Simulation summary

| Formula | Space group | System | Method | Remark | Result | experimental value |
|---|---|---|---|---|---|---|
| MoSi2-type AlAu2 | - | Pd incorporated on the Al sublattice, substituted fraction x = 1/9 | DFT (PBEsol) | - | DOS within ~0.4 eV of E_F 0.277 states/eV per atom | - |
| (100)-oriented tetragonal NiLaGe surface | P4/nmm | film 6.3 angstroms in thickness | DFT (PBEsol) | - | surface energy σ 1.16 J/m2 | - |
| monoclinic HfSe3 | P21/m | Co incorporated on the Se sublattice (site 1 of 3), substituted fraction x = 1/24 | PBEsol+DMFT | - | long-time d-shell moment in the paramagnet (maximum over sites) 1.878 μ_B; largest equal-time local magnetic moment of any d shell 2.013 μ_B | - |
| trigonal Sn3NiPd2La3 | P31m | Sb incorporated on the Sn sublattice, substituted fraction x = 1/9 | DFT (PBEsol) | - | substitutional energy 0.00 eV | - |
| CdClI | P21/m | sheet, 3 layers | PET-OMAD-S+D3(BJ) (machine-learned potential) | - | cleavage energy 0.31 J/m2 | - |
| monoclinic RbBS3 | P21/c | - | HSE06 hybrid DFT | - | V/N 24.5 Å3/atom | volume = 23.33 Å³/atom (diffraction) |
| (110)-oriented rock salt GaN surface | - | film 13.4 angstroms in thickness | r2SCAN meta-GGA | - | avg. NN distance r_NN 2.048 Å; film thickness (nucleus to nucleus) 11.79 Å; closest atom–atom distance 1.977 Å | - |
| (11-20)-oriented rhombohedral ordered AlAs0.4Sb0.6 surface | R3m | film 6.3 angstroms in thickness | HISS | - | theoretical band-gap energy 0.85 eV | - |
| monoclinic Al5Ga4Zn | P2/m | - | HSE06 hybrid DFT | - | theoretical band-gap energy 0.00 eV | - |
| (010)-oriented monoclinic ZrCu2Na2S4 surface | C2/m | film 5.5 angstroms in thickness | AM05 | - | CBM depth below vacuum 3.09 eV | - |
| rhombohedral Zn3Sc4Si | R-3m | - | r2SCAN meta-GGA | - | DOS within ~0.4 eV of E_F 0.598 states/eV per atom | - |
| (010)-oriented B2O3-II surface | - | film 9.2 angstroms in thickness | DFT (PBEsol) | - | CBM depth below vacuum 1.52 eV | - |
| tetragonal AlPt2CaGe | P4/nmm | - | r2SCAN meta-GGA | - | DOS within ~0.4 eV of E_F 0.507 states/eV per atom | - |
| Au2Ag | I41/amd | - | SOGGA | - | DOS within ~0.4 eV of E_F 0.317 states/eV per atom | - |
| (11-20)-oriented hexagonal ordered Hf0.5Zr0.5B2 surface | P6/mmm | film 4.7 angstroms in thickness | optB88-vdW | - | work function φ 4.37 eV | - |
| tetragonal Cu4PdPt5 | P4/mmm | - | HSE06 hybrid DFT | doubtful | DOS within ~0.2 eV of E_F 0.600 states/eV per atom | - |
| monoclinic VHf3S2Se6 | Cm | isolated sheet, 2L | r2SCAN+D3(BJ)-ATM | - | net magnetic moment μ 0.09 μ_B/atom | - |
| β-BiFeO3 | Pnma | - | DFT (PBEsol) | not the ground state; doubtful | formation energy -1.23 eV atom⁻¹ | - |
| Co3CuAl3 | Cm | - | r2SCAN meta-GGA | - | theoretical band-gap energy 0.00 eV | - |
| Sr3HfFeRuO9 | P3m1 | - | SCAN+rVV10 | doubtful: it includes the strain energy of another functional's geometry | ΔE_mix vs. P-3m1 Sr3HfFe2O9 and P-3m1 Sr3HfRu2O9 9.917 meV/atom | - |
| (110)-oriented tetragonal NiTiZr2 surface | P4mm | film 8.7 angstroms in thickness | vdW-DF3-opt2 | - | DOS within ~0.2 eV of E_F 1.200 states/eV per atom | - |
| tetragonal RhLaAsO | P4/nmm | Si incorporated on the As sublattice, substituted fraction x = 1/8 | r2SCAN meta-GGA | - | substitutional energy -0.15 eV | - |
| Pt4NiAlCo4 | Cmmm | - | r2SCAN meta-GGA | - | theoretical density 13.97 g/cm³; avg. NN distance r_NN 2.603 Å; cell parameter a 3.690 Å; b-axis length 19.19 Å; c 3.697 Å; mean bond length at the Al site for 14-fold coordination 2.777 Å | - |
| tetragonal In6As5Sb | P-4m2 | Zn incorporated on the In sublattice (site 3 of 3), 16.7% Zn-doped | r2SCAN meta-GGA | - | cell parameter a 4.301 Å; c 18.42 Å; average bond length at the dopant site (4 nearest neighbors) 2.492 Å; atomic volume change ΔΩ/Ω_0 -4.024 % | - |
| A15 Mo3Al | Pm-3n | Pd substituting for Mo, 1 in 24 | HISS | - | DOS within ~0.4 eV of E_F 0.409 states/eV per atom | - |
| orthorhombic Si4C | Imm2 | Bi incorporated on the Si sublattice (site 2 of 5), substituted fraction x = 1/40 | r2SCAN meta-GGA | - | DOS within ~0.4 eV of E_F 0.098 states/eV per atom | - |
| Y2ScN3 | Immm | (010) surface, 4.8 Å film | HISS | doubtful: it includes the strain energy of another functional's geometry | surface energy σ 1.09 J/m2 | - |
| monoclinic Cd2Mg2STe3 | C2 | Se incorporated on the Te sublattice (site 2 of 2), substituted fraction x = 1/12 | HSE06 hybrid DFT | - | theoretical largest eigenvalue gap in the neighborhood of the Fermi level 2.236 eV; theoretical energy separation between the highest filled and lowest empty states 2.236 eV | - |
| monoclinic Hf4CN3 | C2/m | neutral vacancy on the Hf sublattice (site 4 of 4), 48-atom supercell, elemental reference states | HSE06 hybrid DFT | doubtful: it includes the strain energy of another functional's geometry | energy of formation 5.35 eV | - |
| (100)-oriented tetragonal Tl2FrCl3 surface | I4/mmm | film 7.0 angstroms in thickness | r2SCAN+SOC | doubtful: it includes the strain energy of another functional's geometry | surface energy σ 0.20 J/m2 | - |
| NbNi | P4/mmm | - | DFT (PBEsol) | - | DOS within ~0.2 eV of E_F 0.904 states/eV per atom; Fermi-surface average of v_F 4.505 10⁵ m/s | - |
| tetragonal In2Zr9Sc | P4/mmm | neutral vacancy on the Zr sublattice (site 3 of 4), 24-atom supercell, elemental reference states | rSCAN | doubtful: it includes the strain energy of another functional's geometry | energy of formation 1.79 eV | - |